Computed values

## ScHfCo4 [F-43m]
SCAN+rVV10 results
calculated band gap: 0.00 eV

## MgCd3Zn2Se6 [P1]
DD-RSH-CAM results
calculated band gap: 2.58 eV

## CsKAuBi [Ama2]
HSE06 results
calculated band gap: 1.36 eV

## HgTeSeS [C2/m]
HSE06+D3 results
calculated band gap: 1.13 eV

## Sn2Ge3Se2S3 [Cm]
HSE06 results
calculated band gap: 0.25 eV

## MgCdZn2Se2S2 [C2], (001)-plane biaxial strain: -2.25%
HISS results
calculated band gap: 3.28 eV

## In6AlN7 [I-4m2]
GGA-PBEsol results
calculated band gap: 0.00 eV

## BaIn2AgZn [I4mm], keeping the BaMg2AgZn lattice
HSE06 results
calculated band gap: 0.00 eV

## Sr3Al2As3P [C2]
HSE06 results
calculated band gap: 1.88 eV

## RbY2InS4 [P-6m2], (11-20)-plane biaxial strain: -2%
GGA-PBEsol results
calculated band gap: 1.25 eV

## La4Pd2Zn2BC [I4/mmm], [100] axis strained uniaxially by +2.4%
HSE06 results
calculated band gap: 0.00 eV

## LaNbO4 [I41/amd]
HSE06 results
calculated band gap: 5.74 eV
lab value: LaNbO4 (monoclinic fergusonite, C2/c): band gap 4.35 eV (powder, UV-vis diffuse reflectance)

## MgCd5Te6 [C222], shear strain of +3% between the [010] and [001] directions
HSE06 results
calculated band gap: 1.70 eV

## GaAlNP [P3m1], under uniaxial strain of -2.25% in the [11-20] direction, other dimensions fixed
GGA-PBEsol results
calculated band gap: 0.00 eV

## Mo4Pt3Ir [Cmm2]
HSE06 results
calculated band gap: 0.00 eV

## Ta2W2MoN5 [P3m1]
r²SCAN results
calculated band gap: 0.00 eV

## ZnTe [F-43m], +1.2% uniaxial strain along [001]
revTPSS results
calculated band gap: 1.50 eV
lab value: unstrained ZnTe (F-43m): band gap 2.26 eV

## NH4At [Imm2], (001)-plane biaxial strain: +2%
PBEsol0 results
calculated band gap: 4.37 eV

## Sr2CaMgZn2N4 [Amm2]
GLLB-SC results
calculated band gap: 1.79 eV

## Cr2FeAl [Pmmm], (001)-plane biaxial strain: -2.4%
PBEsol+DMFT results
calculated band gap: 0.00 eV

## TaW3Ag2 [Cmmm]
HISS results
calculated band gap: 0.00 eV

## Hf2SSe3 [P-3m1]
LDA results
calculated band gap: 0.42 eV
lab value: Hf2SSe3 (alloy, P-3m1): band gap 1.35 eV (300 K, optical absorption edge)

## B2NP [I-42d], under uniaxial strain of +2% in the [100] direction, other dimensions fixed
M06-SX results
calculated band gap: 3.22 eV

## In3Te4 [R-3m], [1-100] axis strained uniaxially by -1.5%
rev-vdW-DF2 results
calculated band gap: 0.00 eV

## Ba4CaSe5 [I4/mmm]
HSE06 results
calculated band gap: 2.74 eV

## ScAl2CNO [R-3m]
M11 results
remark: doubtful: the k-mesh, or the interpolation on it, may be too coarse
calculated band gap: 7.94 eV

## CdZn2SSe2 [Cm]
HSE06 results
calculated band gap: 2.20 eV

## SrPt3P [I4mm], on the lattice of CaPt3P
optB88-vdW results
calculated band gap: 0.00 eV
lab value: unstrained SrPt3P (P4/nmm): band gap 0 eV (a metal, no gap)

## TaNbSi3As [Cm]
r2SCAN+SOC results
calculated band gap: 0.00 eV

## Ba2SSe [P4/mmm]
OFR2 results
calculated band gap: 2.14 eV

## CsLaPbF6 [P3]
HSE06 results
calculated band gap: 6.66 eV

## Cs2LaAgBr6 [Fm-3m]
HSE06 results
calculated band gap: 4.65 eV